GGA-PBE gives orthorhombic Sn2Nb in #70 a length of lattice vector a of 5.721 Å, a lattice parameter b of 9.909 Å, a lattice constant c of 19.32 Å, a density of 8.011 g/cc, a mean nearest-neighbor separation of 2.904 Å and a shortest nearest-neighbor distance of 2.862 Å. When it is measured, a = 5.648, b = 9.86, c = 19.127 Å (diffraction, on the paper's own axes) and the density is 8.08 g/cm³.
GGA-PBE predicts that monoclinic ZnMg5O6 in #12 has a length of lattice vector a of 9.994 Å, a lattice parameter b of 3.016 Å and a lattice constant c of 8.521 Å.
DFT-LDA predicts that a substitutional Ga impurity at the Si site (site 2 of 6) in monoclinic ordered Si0.5Ge0.5 in #8 (on 1 of 18 sublattice sites) has a length of lattice vector a of 14.52 Å, a lattice parameter b of 3.882 Å, a lattice constant c of 9.303 Å, a ⟨dNN⟩ (dopant site, 4-fold coordination) of 2.390 Å and a relative variation of the volume per atom of 0.357 %.
GGA-PBE predicts that tetragonal ordered Ga0.5Al0.5Sb in #115 has a length of lattice vector a of 4.401 Å, a lattice constant c of 6.221 Å, a density of 4.688 g/cc, a mean nearest-neighbor separation of 2.695 Å and an average distance d_avg from Sb to the 4 nearest atoms of 2.695 Å.
GGA-PBEsol predicts that a substitutional Ta impurity at the Mo site in a sheet of MoSe2 (at an equibiaxial in-plane strain of +0.5%, 1 of every 12 replaced) has a length of lattice vector a of 3.283 Å, a thickness t measured between outermost atomic centres of 3.357 Å, a ⟨dNN⟩ (dopant site, 6-fold coordination) of 2.560 Å and an areal strain based on area per atom of 0.000 %.
GGA-PBEsol predicts that a substitutional P impurity at the Se site in rhombohedral SnGeSSe in #160 (25% P-doped) has a length of lattice vector a of 3.947 Å, a lattice constant c of 19.47 Å, a ⟨dNN⟩ (dopant site, 6-fold coordination) of 2.739 Å and a relative variation of the volume per atom of -3.877 %.
GGA-PBEsol predicts that a substitutional P impurity at the O site (site 1 of 4) in monoclinic ordered Ge0.25Si0.75O2 in #10 (6.25% P-doped) has a length of lattice vector a of 4.302 Å, a lattice parameter b of 2.732 Å, a lattice constant c of 10.03 Å, a ⟨dNN⟩ (dopant site, 3-fold coordination) of 2.305 Å and a relative variation of the volume per atom of 19.09 %.
r²SCAN gives a substitutional Cl impurity at the S site (next to 1 Hg and 3 Zn) in hexagonal ordered Hg0.5Zn0.5S in #186 (on 1 of 16 sublattice sites) a length of lattice vector a of 3.998 Å, a lattice constant c of 13.42 Å, a ⟨dNN⟩ (dopant site, 4-fold coordination) of 2.784 Å and a relative variation of the volume per atom of 2.743 %.
GGA-PBE predicts that a substitutional N impurity at the O site in rhombohedral FeCdO2 in #166 (7.14% N-doped) has a length of lattice vector a of 3.164 Å, a lattice constant c of 16.40 Å, a ⟨dNN⟩ (dopant site, 6-fold coordination) of 2.225 Å and a relative variation of the volume per atom of -0.132 %.
r²SCAN gives monoclinic ordered Ge0.5Si2.5N4 in #6 a length of lattice vector a of 7.659 Å, a lattice parameter b of 2.934 Å and a lattice constant c of 7.685 Å.
GGA-PBEsol predicts that wurtzite ZnSe has a length of lattice vector a of 3.979 Å and a lattice constant c of 6.540 Å. Experiment gives it a = 3.98, c = 6.53 Å (wurtzite).
DFT-LDA gives a substitutional Ni impurity at the Si site in tetragonal Ta2Si in #140 (on 1 of 8 sublattice sites) a length of lattice vector a of 6.122 Å, a lattice constant c of 4.970 Å, a ⟨dNN⟩ (dopant site, 10-fold coordination) of 2.553 Å and a relative variation of the volume per atom of -0.516 %.
GGA-PBEsol gives Cl substituting for O (site 1 of 4) in W2ReO9 in Cmmm (1 in 18) a length of lattice vector a of 7.419 Å, a lattice parameter b of 13.16 Å, a lattice constant c of 3.777 Å, a ⟨dNN⟩ (dopant site, 2-fold coordination) of 2.476 Å and a relative variation of the volume per atom of 2.695 %.
GGA-PBE gives tetragonal YOCl in #129 a length of lattice vector a of 3.909 Å, a lattice constant c of 6.759 Å, a density of 4.513 g/cc, a mean nearest-neighbor separation of 2.532 Å and a shortest nearest-neighbor distance of 2.251 Å. As measured, it has a = 3.89, c = 6.59 Å (PbFCl type).
GGA-PBEsol predicts that a substitutional Ta impurity at the Lu site in L12 Ga3Lu (25% Ta-doped) has a length of lattice vector a of 4.094 Å, a ⟨dNN⟩ (dopant site, 12-fold coordination) of 2.868 Å and a relative variation of the volume per atom of -3.564 %.
GGA-PBEsol gives Al substituting for Cd in CdZn3O4 in Pm (1 in 4) a length of lattice vector a of 5.321 Å, a lattice parameter b of 3.291 Å, a lattice constant c of 5.694 Å, a ⟨dNN⟩ (dopant site, 4-fold coordination) of 1.796 Å and a relative variation of the volume per atom of -2.461 %.
GGA-PBE gives a substitutional F impurity at the O site in β-TeO3 (on 1 of 24 sublattice sites) a length of lattice vector a of 5.088 Å, a lattice constant c of 13.35 Å, a ⟨dNN⟩ (dopant site, 2-fold coordination) of 2.090 Å and a relative variation of the volume per atom of 2.718 %.
r²SCAN gives HfTaNbC3 in I4mm a length of lattice vector a of 3.200 Å, a lattice constant c of 13.55 Å, a density of 11.69 g/cc, a mean nearest-neighbor separation of 2.236 Å and a shortest nearest-neighbor distance of 2.218 Å.
GGA-PBEsol gives tetragonal Ni2B in #140 a length of lattice vector a of 4.919 Å and a lattice constant c of 4.210 Å. Experimentally, it has a = 4.99, c = 4.245 Å (CuAl2 type (C16), X-ray diffraction).
GGA-PBEsol gives a substitutional Si impurity at the In site in rhombohedral ordered In0.5Al1.5O3 in #146 (on 1 of 4 sublattice sites) a length of lattice vector a of 4.937 Å, a lattice constant c of 13.27 Å, a ⟨dNN⟩ (dopant site, 6-fold coordination) of 1.870 Å and a relative variation of the volume per atom of -1.503 %.
GGA-PBE gives orthorhombic CdSbS2Cl in #62 a length of lattice vector a of 9.682 Å, a lattice parameter b of 3.958 Å, a lattice constant c of 12.82 Å, a density of 4.513 g/cc, a mean nearest-neighbor separation of 2.577 Å and an average distance d_avg from Cd to the 6 nearest atoms of 2.721 Å. In experiments on CdSbS2Cl (Pnma), a = 9.585, b = 3.991, c = 12.443 Å (293 K, diffraction, on the paper's own axes).
GGA-PBEsol gives tetragonal PdK2Br4 in #123 a length of lattice vector a of 7.328 Å and a lattice constant c of 4.271 Å. In experiments on it, a = 7.403, c = 4.293 Å.
GGA-PBEsol predicts that cubic Al3Rh in #221 has a length of lattice vector a of 3.843 Å.
r²SCAN gives cubic Rb2Se a length of lattice vector a of 8.049 Å, a density of 3.183 g/cc, a mean nearest-neighbor separation of 3.485 Å and a shortest nearest-neighbor distance of 3.485 Å. In experiments on it, a = 8.01 Å (quoted from the D'Ans-Lax handbook) and the density is 3.22 g/cm³ (cubic, 298 K).